First-principles data

Sr₂CdBi₂ in Cmc2₁ by DFT (LDA) (remark: doubtful: it includes the strain energy of another functional's geometry) → formation energy from the elements -0.80 eV per atom
Hf2ZrSnS8 in P1, at 1.5 GPa by r2SCANh → calculated direct band gap 1.588 eV
Ba2CdB2O6 in R-3m by r2SCAN+rVV10 → conduction-band effective mass 0.43 m0
PdTe in F4̄3m by hybrid DFT (HSE06) → N(E) within ~0.2 eV of EF 0.649 states/eV per atom, avg. Fermi velocity vF 9.296 10⁵ m/s, energy relative to the P63/mmc phase 259.6 meV per atom
NaAlGeSe₄ in I4̄ by mBEEF (remark: doubtful: it relaxed to a cell whose proportions differ from the given one's by over 8%) → formation energy from the elements -0.81 eV per atom
RhCu₂ in Cmcm by DFT (r2SCAN) → atomic volume 12.4 Å³ per atom
KRuF2Cl2 in P4/mmm by vdW-DF-cx → N(E) within ~0.2 eV of EF 0.557 states/eV per atom, electron spin polarization in an energy window around EF -64.90 %, highest spin magnetic moment among all atomic sites 0.822 μ_B
Be₂Zn₅S₇ in R3m by PBEsol+D3(BJ) (remark: doubtful: it includes the strain energy of another functional's geometry) → formation energy from the elements -0.90 eV per atom
Fe₂In in P3̄m1, lattice fixed to that of Fe₂Al by PET-OMat-S (machine-learned potential) → c44 86.60 GPa, νH 0.383, polycrystalline longitudinal sound velocity 6.364 km/s, shear sound speed (polycrystalline) 2.771 km/s, θD^el 403.8 K
ScAsS₂ in C2/c by PET-OMAD-S (machine-learned potential) → minimum optical phonon frequency ω_min at the Γ point (imaginary modes negative) -148.9 cm^-1
BiTe in P6₃/mmc by hybrid DFT (HSE06) (remark: doubtful: it includes the strain energy of another functional's geometry) → formation energy from the elements -0.02 eV per atom; vs expt.: BiTe (P-3m1): formation enthalpy = -0.1762 eV/atom (298 K, EMF of concentration cells)
SnMn4Se2Te3 in I-4m2 by DFT (r2SCAN) → calculated density 4.620 g/cm3, ⟨dNN⟩ 2.682 Å, lattice parameter a 4.420 Å, lattice parameter c 32.35 Å, average nearest-neighbor distance at the 4-coordinate Sn site 3.078 Å
TiTa₅Al₂ in P4̄m2 by SevenNet-l3i5 (machine-learned potential) → atomic volume 17.4 Å³ per atom
Al4PAsSb2 in Cm by mBJ (remark: doubtful) → hole conductivity effective mass (directional harmonic mean) 0.292 m0
Nb₂MoCrN₄ in P6̄m2 by AM05 → N(E) within ~0.2 eV of EF 0.453 states/eV per atom
AgCuCoSn in Pmmm by PET-OMAD-S (machine-learned potential) → atomic volume 14.4 Å³ per atom
Ta₂GaC in R3̄m by DFT (PBEsol) → formation energy from the elements -0.49 eV per atom
TaTi6 in I4/mmm by DFT (LDA) (remark: doubtful: it includes the strain energy of another functional's geometry) → formation energy from the elements 0.11 eV per atom
BaPbSn₂O₆ in Amm2, -0.5% (001) biaxial strain by DFT (r2SCAN) → E_strain 0.701 meV per atom, half-trace of the in-plane stress tensor (compression negative) -1.328 GPa
MnNi₁₀ in C2/m, under uniaxial strain of +1.2% in the [010] direction by DFT (PBEsol) → N(E) within ~0.4 eV of EF 1.439 states/eV per atom, electron spin polarization in an energy window around EF -39.90 %, highest spin magnetic moment among all atomic sites 3.043 μ_B, E_strain 0.793 meV per atom, axial stress under uniaxial loading (tensile positive) 2.115 GPa
NaTbS₂ in R3̄m by PBEsol+SOC → net spin moment 1.48 μ_B/atom
LiSnNO in Pmmn by DFT (r2SCAN) → formation energy from the elements -1.11 eV per atom
Na2AgBiS4 in P-42c, P-4 order with 67% unlike pairs by DFT (r2SCAN) → calculated density 3.711 g/cm3, ⟨dNN⟩ 2.553 Å, lattice parameter a 6.229 Å, lattice parameter c 11.33 Å
V2Re7 in P-3m1 by hybrid DFT (HSE06) → atomic volume 14.3 Å³ per atom
GeSb in Pmna by N12 → formation energy from the elements 0.16 eV per atom
SrCu₂O₃ in Pmmn, -0.8% (010) biaxial strain by DFT (PBEsol) → calculated energy gap 0.00 eV
YIrIn in C2/m by hybrid DFT (HSE06) → θD^el 228.4 K
HfNbS2Te2 in P3m1 by HSE03 → calculated energy gap 0.00 eV
α-Ta2C in P-3m1, +3% biaxial strain in the (11-20) plane, other dimensions held by DFT (r2SCAN) → ⟨dNN⟩ 2.213 Å, d_min(Ta–first shell) 2.213 Å, distance from tantalum to the furthest atom in its first coordination sphere 2.249 Å
AuSnSb in P4₂22 by revTPSS (remark: doubtful: it includes the strain energy of another functional's geometry) → formation energy from the elements -0.03 eV per atom
MgSn₂ZnTe₄ in P2/m by PET-MAD-S 1.6 (machine-learned potential) → minimum optical phonon frequency ω_min at the Γ point (imaginary modes negative) -47.12 cm^-1
Ni₃Pt₉Al₄ in Amm2 by DFT (r2SCAN) → N(E) within ~0.4 eV of EF 0.661 states/eV per atom